Q: What does SevenNet-l3i5+D3(BJ) (machine-learned potential) give for Hg₄Mg₃Zn₃S₄Te₆ (space group Pm)?
A: The average volume per atom is 28.4 Å^3/atom.

As measured, WP (Pnma) has a volume of 14.39 Å³/atom (diffraction).
Q: What does PET-OMat-S (machine-learned potential) give for MnP-type WP (space group Pnma)?
A: The average volume per atom is 14.7 Å^3/atom.

Q: What does GFN1-xTB (tight binding) give for B₄P₃N (space group P6₃mc)?
A: The average volume per atom is 10.3 Å^3/atom.

Q: What does PBEsol give for NiPt₃As₈ (space group R3̄)?
A: The average volume per atom is 17.3 Å^3/atom.